r2SCAN+rVV10 gives GaZn2AgTe4 (I-42m, No. 121) a magnetic moment of 0.00 μB per atom.

HSE06 predicts that AgLiS (R-3m, No. 166) has a theoretical band gap of 1.86 eV.

r2SCAN gives a rocksalt indium(III) arsenide(110) slab a work function of 4.51 eV. Experimentally, InAs (F-43m) has a work function of 4.9 eV (single crystal, (110) face, n-type).

r2SCAN predicts that Mg2Al2O5 (P-3m1) has a formation energy of -3.06 eV per atom.

HSE06+D3 predicts that indium monosulfide (P-3m1, No. 164) has a formation energy of -0.63 eV per atom. Measurements on InS (Pnnm) find a formation enthalpy of -138.1 kJ/mol, or -0.7157 eV/atom (298.15 K).

r2SCAN+rVV10 predicts that zinc-blende InP (F-43m) (temperature: 300, grain: 20) has a lattice thermal conductivity in its best direction at 300 K by the Boltzmann equation in r2SCAN of 70.73 W/(m K), a mean lattice thermal conductivity with one isotope of each element at 300 K by the Boltzmann equation in r2SCAN of 71.43 W/(m K), a share of the heat-carrying phonons' scattering that is by four-phonon collisions at 300 K by the Boltzmann equation in r2SCAN of 33.6 %, a free path beyond which half of the heat is carried at 300 K by the Boltzmann equation in r2SCAN of 738.4 nm, a lattice thermal conductivity along a at 300 K by the Boltzmann equation in r2SCAN of 70.73 W/(m K) and a lattice thermal conductivity along b at 300 K by the Boltzmann equation in r2SCAN of 70.73 W/(m K). Experimentally, it has a thermal conductivity of 66.9 W/(m K) (298 K).

r2SCAN predicts that W3ScC (P4/mmm, No. 123) has a bulk modulus of 255 GPa.

r2SCAN+rVV10, for the best-conducting or the mean polarisation gives Nb3Hg4Sr2O10 (Cmmm, No. 65) a photon energy at which transitions between bands give an ε2 of 1 for the best-conducting or the mean polarisation of 0.46 eV.

r2SCAN, from the optical spectrum predicts that HfSc3N4 (Pm-3m, No. 221) (wavelength: 633, thickness: 10) has a plasma energy of the free electrons of 5.08 eV.

Ziman's formula (on r2SCAN's electron-phonon coupling, with PBEsol's spin-orbit correction) predicts that Pd6HfY (Fm-3m, No. 225) (spin-orbit: if heavy) has a rise of the phonon-limited resistivity with temperature at 300 K in r2SCAN, with any correction for spin-orbit coupling of 0.355 % per K.

HSE06 with independent particles predicts that MnLa2BaS5 (I4/mcm, No. 140) (wavelength: 193) has an absorption coefficient at 193 nm on HSE06's bands of 117.42 per μm and an electronic permittivity by independent particles on HSE06's bands of 5.92.

r2SCAN predicts that a GaIrZrMg(11-22) slab (P-3, No. 147) has a work function of 3.24 eV.

r2SCAN gives neodymium stannate (Fd-3m, No. 227) (remark: 4f moments left out) a magnetic moment of 0.00 μB per atom.

r2SCAN+U gives AlBe3CuO5 (P3m1, No. 156) a shear modulus of 120 GPa and a Young's modulus of 303 GPa.

HSE06 predicts that Co2Ba5N4 (P4/ncc, No. 130) has a theoretical band gap of 0.89 eV.

Boltzmann equation in r2SCAN+rVV10 gives AlIn2Sb3 (I-4m2, No. 119) a share of the lattice thermal conductivity that is tunnelling between modes at 300 K by the Boltzmann equation in r2SCAN of 0.62 %, a ratio of the lattice thermal conductivity in r2SCAN with dispersion forces at 300 K in the best direction to that in the worst of 1.7, a lattice thermal conductivity in r2SCAN with dispersion forces at 300 K in the worst direction of 8.02 W/(m K), a mean width of the phonons, as a share of their frequency, in r2SCAN with dispersion forces at 300 K of 0.8 % and a mean lattice thermal conductivity at 300 K by the Boltzmann equation in r2SCAN of 11.76 W/(m K).

revTPSS gives Mo3Sc4 (R-3, No. 148) a density of 5.87 g/cm³ and a states at Fermi level of 1.24 per eV per atom.

DD-r2SCANH with spin-orbit coupling gives GaHgLiTe3 (C2221, No. 20) an excess of the least direct gap over the band gap by DD-r2SCANH of 0.00 eV.

HSE06 gives 3R-cuprous ferrite a strongest infrared line in HSE06 of 326 cm⁻¹, a strength of the strongest infrared line in HSE06 of 2027 km/mol per formula unit, a strength per volume of all the infrared lines in HSE06 of 58.95 km/mol per Å³, a share of the strongest infrared line in the strength of all, in HSE06 of 75 % and a highest vibration at Γ, without the longitudinal shift, in HSE06 of 697 cm⁻¹. As measured, CuFeO2 (R-3m) has a highest zone-centre phonon of 692 cm⁻¹ (delafossite 3R rhombohedral, single crystal, 300 K, polarized micro-Raman).

r2SCAN gives Al4Zn (R-3m, No. 166) a density of 3.67 g/cm³, an energy above competing phases of 17 meV/atom, a cohesive energy of 3.15 eV/atom and a states at Fermi level of 0.34 per eV per atom.

r2SCAN gives ordered Zr0.5Ti0.5O2 (P2/c, No. 13) a bulk modulus of 192 GPa. Experiment gives Zr0.5Ti0.5O2 (columbite-type (alpha-PbO2), disordered cations, Pbcn) a bulk modulus of 144 GPa (ceramic, 300 K, high-pressure x-ray diffraction).

r2SCAN+U gives Ta3Cu4AgO12 (P-1, No. 2) a largest atomic moment of 0.75 μB, a magnetisation of 0.00 T and a lead of parallel spins over the best other order of -4 meV per magnetic atom.

r2SCAN gives Rb14Cu30Au15 (P4/mmm) a magnetic moment of 0.00 μB per atom.

r2SCAN+rVV10 predicts that wurtzite AlAs (P63mc) has a formation energy of -0.60 eV per atom. Experimentally, AlAs (F-43m) has a formation enthalpy of -120 kJ/mol (298 K, thermochemical tables).

HSE06 gives Cr2MoNd3B12 (C2/m, No. 12) (remark: 4f levels left out) a theoretical band gap of 0.00 eV.

AMSET without the carriers' screening of phonons (r2SCAN's bands fitted to HSE06's, with spin-orbit coupling) predicts that LiTlTe2 (I-42d) (temperature: 600, bands: hse06, carriers: holes, doping: 19) has a mobility of holes at 600 K by AMSET of 15 cm²/(V s), a mobility of holes at 600 K by AMSET along the second-best axis of 15 cm²/(V s), a share of polar phonons in the pure crystal's scattering of holes at 600 K of 95 %, a rate at which polar phonons scatter holes in the pure crystal at 600 K of 167.5 per ps, a mobility with 10¹⁹ holes per cm³ at 600 K by AMSET of 14 cm²/(V s) and a conductivity with 10¹⁹ holes per cm³ at 600 K by AMSET of 23 S/cm.

r2SCAN+U gives HfV3O6 (P1) a bulk modulus of 204 GPa.

r2SCAN gives Zr6S (F222) (wavelength: 633, thickness: 10) a yellowness b* of 1, a chroma C* of 2, a share of sunlight that a flat surface absorbs of 39 %, a transmittance of daylight through a film 10 nm thick of 21 %, a width of the hyperbolic range of photon energy of 0.00 eV and a contrast of the reflectance between polarisations at 633 nm of 2 points.

r2SCAN, static, by perturbation theory gives sodium antimonite (Cc, No. 9) a powder-averaged static d of 9.45 pm/V and a largest static d for like polarisations of 19.56 pm/V.

r2SCAN predicts that hexagonal barium cobaltite has a density of 6.22 g/cm³, an energy above competing phases of -61 meV/atom and a cohesive energy of 5.11 eV/atom. As measured, it has a density of 6.1 g/cm³ (BaNiO3 type).

a photodiode's simulation (drift-diffusion, with HSE06's gap and AMSET on r2SCAN's bands) gives BZO (I4/mcm, No. 140) (wavelength: 193, thickness: 2000, diameter: 80, bias: 5, gap: HSE06, bands: semilocal) a photodiode bandwidth of 2.15 GHz, a quantum efficiency at 193 nm of 100 %, a bandwidth-efficiency product of 2.15 GHz and a saturation current density of 927.1 A/cm².

HSE06 with spin-orbit coupling where it matters, at 300 K gives Sr5Sb2O2 (Ima2) a density-of-states mass of the holes in HSE06 of 0.51 mₑ and a density-of-states mass of the electrons in HSE06 of 0.67 mₑ.